Simulation summary

[DFT (PBE)] HfCrSi (space group Pnma): lattice constant a = 6.711 angstrom, lattice parameter b = 3.452 angstrom, unit-cell parameter c = 7.857 angstrom
[DFT (PBEsol)] cubic LiCs2SbI6 (space group Fm-3m), under 1.5 GPa: lattice constant a = 11.50 angstrom, ρ = 5.052 g cm⁻³, avg. NN distance rNN = 3.072 angstrom, distance from cesium to the closest atom in its first coordination shell = 4.065 angstrom, largest Cs–ligand distance in the first coordination shell = 4.065 angstrom, relative volume variation = -7.299 %
[rev-vdW-DF2] rhombohedral germanium monoselenide: lattice constant a = 3.957 angstrom, unit-cell parameter c = 10.19 angstrom, ρ = 5.464 g cm⁻³, avg. NN distance rNN = 2.671 angstrom, minimum distance from Ge to any other atom = 2.671 angstrom; vs measured: c = 10.01 Å (powder XRD); GeSe (orthorhombic, Pnma): density = 5.52 g/cm³
[PBE+U] hexagonal CsNiF3 (space group P63/mmc): lattice constant a = 6.337 angstrom, unit-cell parameter c = 5.285 angstrom; vs measured: a = 6.23, c = 5.22 Å (BaNiO3 type)
[DFT (PBEsol)] WTaS3Se, 2D slab: lattice constant a = 3.262 angstrom, lattice parameter b = 5.658 angstrom, avg. NN distance rNN = 2.437 angstrom, geometric thickness (center to center of the outermost atoms) = 3.267 angstrom, distance from tungsten to the closest atom in its first coordination shell = 2.407 angstrom, largest W–ligand distance in the first coordination shell = 2.544 angstrom
[DFT (PBE)] monoclinic ordered Sn0.5Si0.5O2 (space group C2), ε_biax = +2.4% in the (010) plane: lattice constant a = 9.362 angstrom, lattice parameter b = 5.208 angstrom, unit-cell parameter c = 9.395 angstrom, ρ = 3.057 g cm⁻³, avg. NN distance rNN = 1.772 angstrom, distance from silicon to the closest atom in its first coordination shell = 1.635 angstrom
[DFT (PBE)] hexagonal lithium iron dioxide (space group P63mc), ε_biax = +1.5% in the (0001) plane (remark: not the ground state): lattice constant a = 2.984 angstrom, unit-cell parameter c = 9.993 angstrom, ρ = 4.085 g cm⁻³, avg. NN distance rNN = 2.078 angstrom, distance from iron to the closest atom in its first coordination shell = 2.061 angstrom, largest Fe–ligand distance in the first coordination shell = 2.075 angstrom; vs measured: unstrained LiFeO2 (cubic, Fm-3m): density = 4.368 g/cm³ (single crystal)
[DFT (PBEsol)] tetragonal Ti2LaKO6 (space group I-42m): lattice constant a = 5.463 angstrom, unit-cell parameter c = 7.843 angstrom, ρ = 5.246 g cm⁻³, avg. NN distance rNN = 2.078 angstrom, distance from lanthanum to the closest atom in its first coordination shell = 2.488 angstrom, largest La–ligand distance in the first coordination shell = 3.022 angstrom